r2SCAN gives U4Re7Si6 [Im-3m] (remark: without LO-TO splitting) a highest-frequency Γ mode without LO–TO splitting of 376 1/cm.
r2SCAN+rVV10 predicts that KGaCl4 [Pnna] (remark: without LO-TO splitting) has a highest-frequency Γ mode without LO–TO splitting of 385 1/cm.
r2SCAN predicts that Rh2WO6 [P4_2/mnm] (remark: has imaginary modes; without LO-TO splitting) has a highest-frequency Γ mode without LO–TO splitting of 826 1/cm.
r2SCAN+rVV10 predicts that tin(II) phosphite (SnHPO3) [Cc] (remark: without LO-TO splitting) has a highest-frequency Γ mode without LO–TO splitting of 2451 1/cm.
r2SCAN gives TbNiIn2 [Cmcm] (remark: without LO-TO splitting) a highest-frequency Γ mode without LO–TO splitting of 195 1/cm.
r2SCAN gives Sr7CaPt2O12 [R32] (remark: without LO-TO splitting) a highest-frequency Γ mode without LO–TO splitting of 580 1/cm.
r2SCAN+U gives CaNi2(PO4)2 [C2/c] (remark: without LO-TO splitting) a highest-frequency Γ mode without LO–TO splitting of 1163 1/cm.
r2SCAN+rVV10 gives Sr3GeS4 [Pmn21] (remark: without LO-TO splitting) a highest-frequency Γ mode without LO–TO splitting of 271 1/cm.
r2SCAN+U gives SrFe(PO4)F2 [P2_1/c] (remark: without LO-TO splitting) a highest-frequency Γ mode without LO–TO splitting of 1152 1/cm.
r2SCAN+U predicts that Mg2FeTaO6 [R3] (remark: without LO-TO splitting) has a highest-frequency Γ mode without LO–TO splitting of 793 1/cm.
r2SCAN gives NaBa3PaO6 [R-3c] (remark: without LO-TO splitting) a highest-frequency Γ mode without LO–TO splitting of 651 1/cm.
In experiments on CaCuO2 (infinite-layer, P4/mmm), the highest zone-centre phonon is 573 cm⁻¹ (film, 300 K, infrared reflectivity). r2SCAN predicts that CaCuO2 [Cmcm] (remark: without LO-TO splitting) has a highest-frequency Γ mode without LO–TO splitting of 642 1/cm.